PBEsol predicts that ceria (cerium(IV) oxide) [Fm-3m, #225] (+1% isotropic strain within the (001) plane) has a lowest optical phonon frequency at Γ (imaginary shown as negative) of 268.0 cm-1, a mean electronic dielectric constant ε∞ of 7.887 and an isotropically averaged refractive index n(λ → ∞) of 2.808. Experiment gives unstrained CeO2 (Fm-3m) an electronic permittivity of 5.31 (single crystal, transmissivity and reflectivity). Experiment gives unstrained CeO2 (fluorite, Fm-3m) a refractive index of 2.2 (infrared).
HSE03 predicts that Ga3Sb2P5 [R3m, #160] has a calculated lowest direct bandgap of 0.708 eV.
PBE gives Pb2Ge2Se2TeS [Pm] (remark: doubtful: it includes the strain energy of another functional's geometry) a formation energy of -0.28 eV atom⁻¹.
PBE predicts that Mn3SnN [R-3m, #166] (under an applied pressure of 12 GPa) has a magnetic moment of 0.00 Bohr magnetons per atom. When Mn3SnN (perovskite, Pm-3m) at ambient pressure is measured, the saturation moment per atom is 0.396 μB (ferromagnetic, per Mn atom).
r2SCAN predicts that B82 Ni2In (under an applied pressure of 1.5 GPa) has a unit cell dimension a of 4.256 Å, a lattice parameter c of 5.171 Å, a crystal density of 9.507 g/cc, a mean NN distance of 2.500 Å, a min. Ni–1NN distance of 2.457 Å and a longest center-to-vertex distance in the Ni coordination polyhedron of 2.776 Å. Measurements on Ni2In (NiAs type, P63/mmc) at ambient pressure find a = 4.18, c = 5.15 Å (composition may deviate from nominal).
PBEsol predicts that BaSrAl7Ge [P4mm] has a density of states N(E) averaged over approximately EF ± 0.2 eV of 0.354 states/eV per atom.
PBE gives Na2TaNbO6 [P4/mmm, #123] (-4.5% isotropic strain within the (001) plane) (remark: doubtful) a reciprocal of the direction-averaged inverse hole effective mass of 1.642 m₀.
PBE predicts that TaNbN2 [P-6m2, #187] has a unit cell dimension a of 2.956 Å, a lattice parameter c of 11.57 Å, a crystal density of 11.46 g/cc and a mean NN distance of 2.233 Å.
r2SCAN gives Pb5C3Ge2 [P3m1, #156] (under an applied pressure of 1.5 GPa) a unit cell dimension a of 3.729 Å, a lattice parameter c of 19.08 Å, a crystal density of 8.800 g/cc, a mean NN distance of 2.437 Å, a min. C–1NN distance of 2.274 Å and a longest center-to-vertex distance in the C coordination polyhedron of 2.297 Å.
SevenNet-0 (machine-learned potential) predicts that HfZrGe2O8 [I-4, #82] has a compression modulus of 208 GPa.
PBEsol gives HgCdSTe [R3m] (on the lattice of HgZnSTe) a mean NN distance of 2.524 Å and an average nearest-neighbor distance at the 4-coordinate Cd site of 2.552 Å.
GFN1-xTB (tight binding) predicts that Al3GaAs4 [P-43m, #215] has a cell volume per atom of 22.2 Å3/atom.
PW91 gives K2NiF6 (dipotassium hexafluoronickelate) [Fm-3m, #225] (constrained to the Rb2NiF6 lattice) an electron band mass of 3.77 m₀.
PBEsol gives Mo3MnN4 [P2/m, #10] (remark: doubtful: it includes the strain energy of another functional's geometry) a formation energy of -0.50 eV atom⁻¹.
PET-MAD-S 1.6 (machine-learned potential) gives CdZn2O3 [Imm2, #44] (+3% biaxial strain parallel to (001), zero out-of-plane strain) a strain-induced change in total energy of 18.86 meV per atom and a ⟨σ∥⟩ (tension positive) of 7.248 GPa.
HSE06 gives Mg2Zn2S3Se [P3m1, #156] (+1.6% isotropic strain within the (0001) plane) a calculated energy band gap of 3.07 eV.
r2SCAN gives half-Heusler TiPtSn a reciprocal of the direction-averaged inverse hole effective mass of 0.697 m₀.
r²SCAN+rVV10 predicts that H2FeO2 [P-3m1, #164] has a cell volume per atom of 8.1 Å3/atom. Experimentally, H2FeO2 (Cmcm) has a volume of 7.45 Å³/atom (diffraction).
HSE06 gives CaF2 [Fm-3m] a calculated lowest direct bandgap of 9.719 eV. As measured, it has a smallest direct gap of 12.1 eV (far-UV reflectance).
PW91 gives BC2P [P2221, #17] an electron band mass of 0.41 m₀.
SevenNet-l3i5 (machine-learned potential) predicts that Ce3In [Pm-3m, #221] has a cell volume per atom of 28.1 Å3/atom.
SevenNet-l3i5 (machine-learned potential) gives Nb2CN [P4/mmm, #123] (sheared by +0.75% between the [110] and [001] axes) a strain-induced change in total energy of 0.147 meV per atom and a stress in shear of 0.548 GPa.
LDA predicts that a 2D sheet of GeS (germanium(II) sulfide) has a VBM depth below vacuum of 4.76 eV.
r2SCAN predicts that HfZrSiN3 [P3m1, #156] has a calculated energy band gap of 0.00 eV.